First-principles data

We ran DFT-PBE on cubic K2 Mg1 O4 Zr1 in F-43m and found that its mean atomic volume is 22.3 Å³ per atom. We ran PET-MAD-S 1.6 (machine-learned potential) on monoclinic Hf2 Pt2 S7 Se1 in Cm and found that its mean atomic volume is 21.9 Å³ per atom. When orthorhombic ordered Mg<sub>0.5</sub>Cd<sub>0.5</sub>F<sub>2</sub> in Cmmm is calculated with DFT-PBE, the mean atomic volume is 13.7 Å³ per atom. We ran rVV10 on BaSnO2 in Cmc21 and found that its mean atomic volume is 19.7 Å³ per atom. We ran PET-OMat-S+D3(BJ) (machine-learned potential) on CdZnO2 in P3m1 (-1% uniaxial strain along [0001]) and found that its mean atomic volume is 14.2 Å³ per atom. We ran MACE-MPA-0 (machine-learned potential) on monoclinic O6 Sn1 Te2 in P2<sub>1</sub>/c and found that its mean atomic volume is 18.8 Å³ per atom. We ran MACE-MPA-0 (machine-learned potential) on tetragonal La2 O6 Pb1 Sn1 in P4/mmm and found that its mean atomic volume is 15.6 Å³ per atom. Experiment gives C1 Ta1 (Fm-3m) a volume of 11.04 Å³/atom (diffraction). We ran PET-OMAD-S (machine-learned potential) on hexagonal C1 Ta1 in P6<sub>3</sub>mc and found that its mean atomic volume is 13.8 Å³ per atom. We ran DFT (LDA) on orthorhombic Ge1 Hf1 Si1 Zr1 in Pmm2 and found that its mean atomic volume is 17.5 Å³ per atom. We ran PET-OMAD-S (machine-learned potential) on orthorhombic ordered Ge<sub>0.125</sub>Si<sub>0.875</sub> in Amm2 (pressure: 4.5 GPa) and found that its mean atomic volume is 19.4 Å³ per atom. Measurements on Cr1 Ge3 La1 (P63/mmc) find a volume of 19.20 Å³/atom (295 K, diffraction). We ran DFT-PBEsol on hexagonal Cr1 Ge3 La1 in P6<sub>3</sub>/mmc and found that its mean atomic volume is 18.4 Å³ per atom. We ran PET-OMat-S (machine-learned potential) on hexagonal Ir1 Pd3 in P-6m2 (pressure: 2 GPa) and found that its mean atomic volume is 14.9 Å³ per atom. Experimentally, K2Te (Fm-3m) has a volume of 45.15 Å³/atom (diffraction). When K2Te in Fm-3m is calculated with DFT-PBE, the mean atomic volume is 46.6 Å³ per atom. When monoclinic Ge1 La2 O7 Si1 in Cm is calculated with DFT-PBEsol, the mean atomic volume is 15.1 Å³ per atom. In experiments on Mn (I-43m), the volume is 12.21 Å³/atom (298 K, diffraction). When cubic Mn in Fm-3m is calculated with PET-OMat-S (machine-learned potential), the mean atomic volume is 11.2 Å³ per atom. We ran SevenNet-l3i5 (machine-learned potential) on orthorhombic Ni1 Pt1 Si2 in Pmn2<sub>1</sub> (ε<sub>biax</sub> = -0.8% in the (100) plane) and found that its mean atomic volume is 13.7 Å³ per atom. We ran PBE+D3(BJ) on orthorhombic B7 In1 N8 in Imm2 and found that its mean atomic volume is 10.1 Å³ per atom. Experimentally, InN (P63mc) has a volume of 15.39 Å³/atom (diffraction). When rock-salt InN in Fm-3m (starting from the Cmcm structure) is calculated with GFN1-xTB (tight binding), the mean atomic volume is 14.3 Å³ per atom. We ran MACE-MPA-0 (machine-learned potential) on hexagonal Ag3 Ni2 Sr1 in P6/mmm (ε<sub>biax</sub> = +1% in the (0001) plane) and found that its mean atomic volume is 19.7 Å³ per atom. When tetragonal Mg1 O6 Sn5 in P4mm (ε<sub>biax</sub> = +1.6% in the (001) plane) is calculated with r²SCAN+D3(BJ), the mean atomic volume is 17.6 Å³ per atom. In experiments on Ag (Fm-3m) at ambient pressure, the volume is 17.05 Å³/atom (293 K, diffraction). When Ag (pressure: 6 GPa) is calculated with EAM (force field), the mean atomic volume is 16.3 Å³ per atom. We ran SevenNet-l3i5 (machine-learned potential) on Hf2Zr3TaN6 in P3m1 (-1.5% biaxial strain in the (0001) plane) and found that its mean atomic volume is 11.5 Å³ per atom. When Ba2ZrSnO6 in Fm-3m (+0.75% uniaxial strain along [111]) is calculated with rigid-ion Morse (force field), the mean atomic volume is 14.4 Å³ per atom. We ran PET-OMat-S (machine-learned potential) on trigonal Mo1 N2 Ti1 in P-3m1 and found that its mean atomic volume is 9.9 Å³ per atom. When Ag2Co2AlGaO6 in Pmm2 (-1.2% biaxial strain in the (001) plane) is calculated with CHGNet 0.3.0 (machine-learned potential) (remark: not the ground state; doubtful: it relaxed to a cell whose proportions differ from the given one's by over 8%), the mean atomic volume is 11.9 Å³ per atom. When monoclinic C1 Hf1 N1 Zr1 in Cm is calculated with PET-OMAD-S (machine-learned potential), the mean atomic volume is 12.0 Å³ per atom. We ran DFT-PBE on tetragonal ordered Hf<sub>0.4</sub>Zr<sub>0.6</sub>O<sub>2</sub> in I4/mmm (ε<sub>biax</sub> = +2% in the (001) plane) and found that its mean atomic volume is 11.4 Å³ per atom. When monoclinic Ge2 Ir1 Ni2 Pd1 Si2 in Pm (ε<sub>biax</sub> = +1.5% in the (001) plane) is calculated with DFT-PBEsol, the mean atomic volume is 14.0 Å³ per atom. When tetragonal Ba2 O6 Ti1 Zr1 in P4/mmm is calculated with revTPSS, the mean atomic volume is 13.9 Å³ per atom. We ran PBE+D3(BJ) on W2Mo2Se7Te in P3m1 (-1.5% biaxial strain in the (0001) plane) and found that its mean atomic volume is 19.8 Å³ per atom. When rhombohedral ordered Mg<sub>0.5</sub>Zn<sub>0.5</sub>O in R-3m (ε<sub>biax</sub> = -3% in the (0001) plane) is calculated with DFT-r2SCAN, the mean atomic volume is 9.1 Å³ per atom. We ran DFT-PBEsol on tetragonal Ba1 I4 Li2 in P-42m and found that its mean atomic volume is 44.3 Å³ per atom.